Calculations on the (1 1 0) facet of tetragonal Fe2CoAl4 (I4/mmm) with r2SCAN meta-GGA yield a surface energy per unit area of 1.76 J/m^2.
With HSE06 hybrid DFT, we obtain for BiMnO3 (C2/c) a theoretical band gap of 0.37 eV. Experimentally, it has a band gap of 0.9 eV (monoclinic distorted perovskite, powder, soft X-ray emission and absorption).
Calculations on cubic Pt3Al (Pm-3m) with r2SCAN meta-GGA yield a shear modulus of elasticity of 100 GPa and an E-modulus of 265 GPa.
Calculations on LaTa2N4 (Pnma) with r2SCAN meta-GGA yield a volume of 12.5 Å^3/atom.
With r2SCAN+U, we obtain for triclinic Li2CuW2O8 (P-1) a maximum magnetic moment on an individual atom of 0.73 μB, a volume magnetization μ_0M of 0.00 T and an energy advantage of parallel spin alignment over the best alternative arrangement of -1 meV per magnetic atom. In the lab, it shows an ordered moment of 0.65 μB (for Cu, 1.5 K, neutron powder diffraction).
With r2SCAN meta-GGA, we obtain for tetragonal Hf3Tc2Pt (P4/mmm) a ρ of 14.67 g/cc, a decomposition energy ΔE_d (compound minus competing phases) of -11 meV per atom, an E_coh of 7.03 eV per atom and a DOS at E_F of 0.26 per eV per atom.
Calculations on tetragonal Cr8Rh (I4/mmm) with r2SCAN meta-GGA yield a formation enthalpy of 0.02 eV per atom.
With r2SCAN+rVV10, we obtain for orthorhombic barium metaplumbate (Pnma) a shear modulus of elasticity of 32 GPa and an E-modulus of 84 GPa.